Simulation summary

At the HSE level, lithium orthotantalate (P2/c) shows a computed minimum direct energy gap of 6.16 eV. Experimentally, Li3TaO4 (alloy, Fm-3m) has a smallest direct gap of 4.95 eV (diffuse reflectance).